Pb3F5I (Cmc21), at 3 GPa by DFT (PBEsol) => average volume per atom 18.5 Å³ per atom
Th2AsN2 (I4/mmm, no. 139), at 2 GPa by DFT (r2SCAN) => average volume per atom 20.5 Å³ per atom
ordered AlIn0.5Ga0.5O3 (R3, no. 146) by BLYP+D3 => average volume per atom 10.3 Å³ per atom
hcp Ag (P6_3/mmc, no. 194), -2.4% biaxial strain in the (0001) plane by EAM (force field) => average volume per atom 16.6 Å³ per atom [experiment: unstrained Ag (P63/mmc): volume 17.81 Å³/atom (diffraction)]
B2 ScMg, -2% uniaxial strain along [110] by PET-MAD-S 1.6 (machine-learned potential) => average volume per atom 23.1 Å³ per atom
HfTa3NbC5 (Imm2), +0.75% biaxial strain in the (001) plane by DFT (PBE) => average volume per atom 11.6 Å³ per atom
GaTlTe2 (I4/mcm, no. 140), -1.5% uniaxial strain along [001] by DFT (PBE) => average volume per atom 31.9 Å³ per atom [experiment: unstrained GaTlTe2 (I4/mcm): volume 30.48 Å³/atom (diffraction)]
Ti2Si3C5 (P3m1, no. 156), -0.5% uniaxial strain along [0001] by DFT-LDA => average volume per atom 11.0 Å³ per atom
anatase HfO2 (I4_1/amd, no. 141) by DFT (PBEsol) (remark: doubtful) => average volume per atom 13.8 Å³ per atom [experiment: HfO2 (P21/c): volume 11.53 Å³/atom (diffraction)]
CrCS (Pmn2_1, no. 31) by PET-MAD-S 1.6 (machine-learned potential) => average volume per atom 11.1 Å³ per atom
Tl3SbS3 (R3m, no. 160) by DFT (PBE) => average volume per atom 30.3 Å³ per atom
cubic TiLaO3 (Pm-3m, no. 221) by DFT (PBEsol) => average volume per atom 11.9 Å³ per atom [experiment: volume 12.05 Å³/atom (diffraction)]
SI2 (P42/mnm) by rev-vdW-DF2 => average volume per atom 37.0 Å³ per atom
SnTi2SrO6 (P4/mmm, no. 123), at 3 GPa by DFT (PBEsol) => average volume per atom 11.7 Å³ per atom
Zn2Hg2Cd3Te7 (R3m, no. 160), +1.5% biaxial strain in the (0001) plane by PW91 => average volume per atom 34.3 Å³ per atom
CsCl-type TiCo by SevenNet-0 (machine-learned potential) => average volume per atom 13.2 Å³ per atom
Mg2ZnO3 (C2/m), +1.5% biaxial strain in the (001) plane by MACE-MPA-0 (machine-learned potential) => average volume per atom 10.0 Å³ per atom
LiAgMg2 (Fm-3m, no. 225), at 8 GPa by PET-OMAD-S (machine-learned potential) => average volume per atom 15.8 Å³ per atom
YCu (Pm-3m), at 3 GPa by DFT-LDA => average volume per atom 18.7 Å³ per atom
InGaAsBi (Pmm2, no. 25) by PET-MAD-S 1.6 (machine-learned potential) => average volume per atom 30.1 Å³ per atom
TaTiO4 (Cmmm, no. 65), at 2.5 GPa by DFT (PBEsol) => average volume per atom 11.0 Å³ per atom
V4CN3 (P3m1, no. 156), at 3 GPa by optB88-vdW => average volume per atom 10.8 Å³ per atom
Y3NbO7 (Cmmm), at 20 GPa by PW91 => average volume per atom 12.3 Å³ per atom
Zn3S2Se (P3m1, no. 156), -3% biaxial strain in the (0001) plane by DFT (PBEsol) => average volume per atom 19.4 Å³ per atom